Within PET-OMat-S (machine-learned potential), LaRh2In2B (space group P4/mmm) is found to have a volume of 19.2 Å³/atom. GeSn3O8 (space group Pmmm) was studied in DFT-PBEsol (remark: without LO-TO splitting), where its highest zone-center phonon frequency equals 792 cm-1. Within DFT-HSE06, Sc4S (space group R-3m) (at 1 GPa) (remark: without LO-TO splitting) is found to have a highest zone-center phonon frequency of 347 cm-1. Within DFT-PBEsol, LaEr2Al (space group P4/mmm) (using the LaEr2In cell parameters) is found to have a mean Fermi velocity of 0.767 10⁵ m/s, a spin polarisation near the Fermi level of -75.12 % and a largest spin moment on one atom of 2.489 μB. Within RPA@r2SCAN, Ti2Sn (space group Cmmm) is found to have a formation energy of -0.35 eV/atom. Within DFT-HSE06, Cs2SnCl4Br2 (space group I4/mmm) is found to have a volume of 35.3 Å³/atom. TaV2SiC4 (space group P3m1) (+2% biaxial strain parallel to (10-10)) was studied in DFT-r2SCAN, where its lowest optical phonon at the zone centre (negative if imaginary) equals 77.49 cm⁻¹. MgYPt2 (space group Fm-3m) was studied in DFT (LDA), where its density of states within about 0.2 eV of the Fermi level equals 0.476 states/eV per atom, its mean Fermi velocity equals 7.672 10⁵ m/s, its shear modulus (Hill average) equals 22.61 GPa, its Young's modulus (Hill average) equals 64.16 GPa, its elastic constant C11 equals 145.8 GPa and its elastic constant C12 equals 124.2 GPa. Within r2SCAN+D4, CsBeCl3 (space group C2/m) is found to have a mean electronic relative permittivity of 2.498 and a long-wavelength refractive index (mean over directions) of 1.581. Within DFT-r2SCAN, CdAlAsSe (space group R3m) is found to have an elastic constant C33 of 125.9 GPa, an elastic constant C44 of 24.16 GPa, a Poisson's ratio (Hill average) of 0.305, a longitudinal speed of sound in a polycrystal of 4.592 km/s, a transverse speed of sound in a polycrystal of 2.434 km/s and an elastic Debye temperature of 275.6 K. Within SevenNet-l3i5 (machine-learned potential), ZrCoZnIn (space group F-43m) is found to have a volume of 16.5 Å³/atom. Within DFT-r2SCAN, h-BN-type MgO (at 2 GPa) is found to have a volume of 10.8 Å³/atom. In experiments on MgO (Fm-3m) at ambient pressure, the volume is 9.44 Å³/atom (diffraction).